DFT results

## gamma-silicon nitride, under uniaxial strain of +3% in the [111] direction
GFN1-xTB (tight binding) results
strain energy per atom: 11.80 meV atom⁻¹
tension-positive uniaxial stress: 13.86 GPa

## ZrAgIn (P63/mmc)
HSE12s results
atomic volume: 20.6 Å^3/atom

## Sn₂TiSe₄Te₂ (C2/m), P = 3 GPa
r²SCAN+D3(BJ) results
D(E) averaged from about 0.2 eV below to about 0.2 eV above E_F: 0.322 states/eV per atom

## ZrPd₂Mg (P6₃/mmc)
GAM results
atomic volume: 18.8 Å^3/atom

## Rb₂SeCl₄Br₂ (I4/mmm)
rSCAN results
atomic volume: 29.9 Å^3/atom

## InGa₅P₃As₃ (P3m1)
r²SCAN results
atomic volume: 22.4 Å^3/atom

## MgInAlO₄ (R3m)
r²SCAN+rVV10 results
remark: doubtful: it includes the strain energy of another functional's geometry
enthalpy of formation: -2.77 eV per atom

## IrSi₂ (P-62m)
HSE results
D(E) averaged from about 0.2 eV below to about 0.2 eV above E_F: 0.460 states/eV per atom

## TaVMoRh (F-43m)
GGA-PBEsol results
room-temperature resistivity: 47.9 uOhm cm

## NbPdCu₄ (F-43m)
PET-OMat-S (machine-learned potential) results
remark: without LO-TO splitting
highest phonon wavenumber at q = 0 (without LO–TO splitting): 366 cm-1

## Sc2TiO5 (Cmcm)
GGA-PBEsol results
hole effective mass m_h* harmonically averaged over directions: 1.379 m₀
modulus of rigidity (Hill average): 66.33 GPa
modulus of elasticity (Hill average): 176.4 GPa
ν_VRH: 0.330
v_L (polycrystal): 8.445 km s⁻¹

## NbIrCoAl (F-43m)
PET-OMat-S (machine-learned potential) results
modulus of rigidity (Hill average): 73.44 GPa
modulus of elasticity (Hill average): 197.0 GPa
elastic modulus C11: 268.3 GPa
elastic modulus C12: 176.6 GPa
elastic modulus C44: 100.7 GPa
ν_VRH: 0.342

## AgSc3As2Se2 (P-4m2)
r²SCAN+SOC results
m_e*: 1.43 m₀

## KNbF₆ (potassium hexafluoroniobate) (Fm-3m)
GGA-PBEsol results
atomic volume: 23.3 Å^3/atom
expt.: KNbF6 (P-4c2): volume = 16.85 Å³/atom (diffraction)

## MnCoNiIn (F-43m)
r²SCAN results
enthalpy of formation: -0.17 eV per atom

## In2AgZn (P4mm)
GGA-PBEsol results
remark: doubtful
average electron speed at the Fermi level: 10.84 10⁵ m/s

## LiAlO2 (I-42d)
GGA-PBEsol results
calculated direct gap E_g,dir: 5.192 eV

## TiCr₂Mn (F-43m)
LDA results
atomic volume: 11.5 Å^3/atom

## Ca₄AgAs (P2/m)
rVV10 results
remark: without LO-TO splitting
highest phonon wavenumber at q = 0 (without LO–TO splitting): 187 cm-1

## TlAlPAs (R3m), lattice parameters set to InAlPAs values
GGA-PBEsol results
min. optical phonon freq. at Γ (imag. as negative): 29.12 cm-1

## pseudobrookite magnesium dititanate
rigid-ion Morse (force field) results
atomic volume: 11.7 Å^3/atom
expt.: volume = 11.37 Å³/atom (diffraction)

## RbLiHgTe (F-43m)
rMS-RPBEl results
enthalpy of formation: -0.57 eV per atom

## La₃YP₄ (Pm-3m)
r²SCAN results
v_t (polycrystal): 3.213 km s⁻¹
Debye temperature from elastic constants: 354.6 K

## TiGaSb (P4/nmm)
r²SCAN results
D(E) averaged from about 0.4 eV below to about 0.4 eV above E_F: 0.745 states/eV per atom

## ScSb₂Se₂S₂Br (C2/m)
HSEsol results
calculated E_gap: 1.82 eV

## RbKCl₂ (R-3m)
r²SCAN results
remark: without LO-TO splitting
highest phonon wavenumber at q = 0 (without LO–TO splitting): 148 cm-1

## VCrNi₈ (P4/m), +2.4% biaxial strain in (001), no Poisson relaxation
r²SCAN results
min. optical phonon freq. at Γ (imag. as negative): 143.4 cm-1

## W₃MoC₄ (Pmm2)
PET-OMat-S (machine-learned potential) results
modulus of rigidity (Hill average): 254.9 GPa
modulus of elasticity (Hill average): 621.2 GPa
ν_VRH: 0.219
v_L (polycrystal): 7.187 km s⁻¹
v_t (polycrystal): 4.313 km s⁻¹
Debye temperature from elastic constants: 647.9 K

## Gd₂Si₂O₇ (gadolinium pyrosilicate) (C2/m)
MACE-MPA-0 (machine-learned potential) results
bulk modulus B: 134 GPa

## In5P2Sb3 (I-4m2)
r²SCAN results
remark: without LO-TO splitting
highest phonon wavenumber at q = 0 (without LO–TO splitting): 292 cm-1

## Ag₄CuAu₃P₄ (I-42m)
HISS results
calculated E_gap: 0.00 eV

## AgCuHgSnS₄ (I-4)
PET-OMat-S (machine-learned potential) results
remark: without LO-TO splitting
highest phonon wavenumber at q = 0 (without LO–TO splitting): 311 cm-1